Simulation summary

the sodium niobium oxide NaNbO<sub>2</sub> [R-3m] was studied in DFT (PBE), where its average volume per atom equals 11.2 Å³/atom. When NaNbO2 (P63/mmc) is measured, the volume is 11.01 Å³/atom (diffraction).